RbTl2F3 [P4/mmm]
functional: DFT-r2SCAN
ρ: 7.98 g/cm³
energy relative to competing phases: 96 meV/atom
E_coh: 3.37 eV atom⁻¹

lithium copper chloride Li4CuCl3 [#221]
functional: r2SCAN+rVV10
ρ: 2.42 g/cm³
energy relative to competing phases: 254 meV/atom
E_coh: 3.16 eV atom⁻¹

ordered Mg0.5Zn0.5O [#141]
functional: DFT-PBE
calculated energy gap: 1.77 eV
measured: Mg0.5Zn0.5O (alloy): band gap 4.5 eV (film, metastable solid solution)

potassium bismuth fluoride KBiF6 [#148], temperature: 300
functional: PET-OMAD, anharmonic (SCPH) (on a structure that the potential relaxed and DFT didn't)
lowest static phonon frequency in the supercell at 300 K (SCPH, machine-learned potential): 5 1/cm
lowest static phonon frequency among unit-cell-doubling modes at 300 K from SCPH using a machine-learning interatomic potential: 5 1/cm
SCPH anharmonicity score at 300 K computed with a machine-learned interatomic potential: 0.35
vibrational free energy at 300 K from SCPH with a machine-learned potential: -17.2 meV/atom

Hg2O [P-1], temperature: 600, doping: 20
functional: DFT-r2SCAN
two-signed thermoelectric power at T = 600 K: 0 μV K⁻¹

intermetallic Zr3TcOs2 [#71]
functional: DFT-r2SCAN
r2SCAN logarithmically averaged phonon energy ħω_log: 18.6 meV
twice the first moment of the Eliashberg function α²F(ω): 55 meV²

ordered Mg0.5Cd0.5SiAs2 [#82]
functional: r2SCAN+rVV10
static dielectric constant κ: 12.1

strontium palladium nitride SrPdN [#123]
functional: DFT-r2SCAN
ρ: 6.09 g/cm³
DOS at E_F: 0.435 per eV per atom

sodium radium nickel germanide NaRaNiGe [#63]
functional: r2SCAN, from the optical spectrum
ħω_p (Drude): 2.71 eV

bismuth gallium oxide BiGaO3 [#8]
functional: DD-r2SCANH with spin-orbit coupling
DD-r2SCANH minimum direct gap minus fundamental gap: 0.75 eV

cobalt rhodium hydride CoRh2H8 [#123]
functional: DFT-r2SCAN
V/N: 6.3 Å³ per atom

hafnium rhenium ruthenium silicide Hf3ReRu2Si3 [#38]
functional: r2SCAN+rVV10
ρ: 12.05 g/cm³
energy relative to competing phases: 5 meV/atom
E_coh: 7.16 eV atom⁻¹
DOS at E_F: 0.24 per eV per atom

lithium calcium copper antimonide LiCa2CuSb4 [#6]
functional: r2SCAN+rVV10
enthalpy of formation: -0.65 eV atom⁻¹

cesium tungsten oxide Cs2WO4 [#62]
functional: DFT-r2SCAN
electronic contribution to the dielectric constant from r2SCAN: 2.66

copper aluminum sulfide CuAlS2 [#164]
functional: r2SCAN+rVV10
net spin moment: 0.00 μB/atom

intermetallic LaCoSn2 [#63], element: Co
functional: r2SCAN, with a core hole
average Co 2p3/2 core-electron binding energy (CEBE) in the core-hole approach: 777.44 eV
site-to-site spread in Co 2p3/2 binding energy (max − min): 0.00 eV

PtGeS [#29]
functional: r2SCAN+rVV10
ρ: 9.79 g/cm³
energy relative to competing phases: -232 meV/atom
E_coh: 5.11 eV atom⁻¹

Ta2Ni3 [P4/nmm]
functional: r2SCAN+rVV10
ρ: 13.41 g/cm³
energy relative to competing phases: 26 meV/atom
E_coh: 6.57 eV atom⁻¹
DOS at E_F: 0.43 per eV per atom

Nb2CAs MAX phase
functional: r2SCAN+rVV10
highest ⁹³Nb NQR frequency: 1.81 MHz

perovskite KMgF3 [#221]
functional: r2SCAN, at 300 K with vibrations
V(300 K) from r2SCAN with phonon contributions: 12.90 Å³ per atom
measured: volume 12.67 Å³/atom (diffraction)

Sc2Rh6C [Fm-3m]
functional: DFT-r2SCAN
enthalpy of formation: -0.69 eV atom⁻¹

RbTaOCl4 [Pmn21]
functional: r2SCAN+rVV10
net spin moment: 0.00 μB/atom

NbO2I [#11]
functional: DFT-HSE06
calculated direct band gap: 1.93 eV

thallium silver selenide TlAgSe [#62]
functional: r2SCAN+rVV10
enthalpy of formation: -0.30 eV atom⁻¹
measured: formation enthalpy -74.3 kJ/mol (298 K, EMF)

Na2SO4-V
functional: DFT-r2SCAN
ρ: 2.70 g/cm³
energy relative to competing phases: -144 meV/atom
E_coh: 4.32 eV atom⁻¹
measured: density 2.7 g/cm³ (323 to 373 K), cohesive energy 687.7 kcal/mol (standard atomization enthalpy)

intermetallic Pt4Be3 [#139]
functional: DFT-r2SCAN
V/N: 11.9 Å³ per atom

tin chloride SnCl3 [#159]
functional: r2SCAN+rVV10
V/N: 28.7 Å³ per atom

alpha-AgGaO2 [#166]
functional: a calculation of effective masses (r2SCAN on HSE06's structure, without spin-orbit coupling)
smallest principal effective mass of holes: 0.95 m₀
m_h* along the heaviest direction: 1.15 m₀
vertical energy spacing from the valence band edge to the next band below: 1.04 eV
minimum energy separation to the next conduction band for states near the CBM: 4.55 eV
minimum energy spacing between the highest and second-highest valence bands near the band edge: 0.94 eV

RbHTeO3 [#1]
functional: DFT-PBEsol
ρ: 3.94 g/cm³

ZrTi2Hg [P42/mmc], wavelength: 633, thickness: 10
functional: DFT-PBEsol
minimum plasma energy over polarizations: 3.01 eV
middle principal plasma frequency normalised by the highest: 0.89
reflectance at 633 nm: 62 %
plasmonic figure of merit −ε′/ε″ at 633 nm: 0.35
color coordinate L*: 83
colour coordinate a*: 0.00

CsBr2F [P4/mmm]
functional: optB86b-vdW
ρ: 3.96 g/cm³
energy relative to competing phases: 1 meV/atom

Li2HgSBr2 [#36]
functional: r2SCAN, of the electrons alone, at long wavelengths
linear birefringence: 0.253
index of refraction: 1.889